- Pd2InTe3 in R-3m: r2SCAN formation energy -0.36 eV/atom
- cubic MnNi₆Ge in No. 225: r2SCAN largest atomic moment 3.55 μB, magnetisation 0.84 T, size of the spin polarisation at Fermi level 24 %
- Na2Li2Ba in I4/mmm: PBE density 1.76 g/cm³, energy above competing phases 55 meV/atom, cohesive energy 1.41 eV/atom, states at Fermi level 0.77 per eV per atom
- tetragonal LaRhGe₃ in No. 107: PBEsol mean linear thermal expansion at 300 K in the full quasi-harmonic approximation by PBEsol 10.6 10⁻⁶/K, share of the other modes' expansion at 300 K that stiffening modes cancel, by PBEsol 0.0 %
- orthorhombic K₂FeSe₂ in No. 72: HSE06 formation energy -1.11 eV/atom
- rhombohedral Ba₂NbSbO₆ in No. 146: r2SCAN volume 16.4 Å³/atom
- tetragonal Cu₂Al₃AsSe₄ in No. 119: r2SCAN net magnetic moment 0.00 μB/atom
- rhodochrosite (manganese carbonate) in No. 167: r2SCAN+U volume 10.3 Å³/atom; vs expt.: volume = 10.32 Å³/atom (diffraction)